r²SCAN predicts that otavite (cadmium(II) carbonate) (space group R-3c) has a bulk modulus K of 107 GPa. Experiment gives it a bulk modulus of 97 GPa (calcite structure, powder, 300 K, high-pressure energy-dispersive XRD).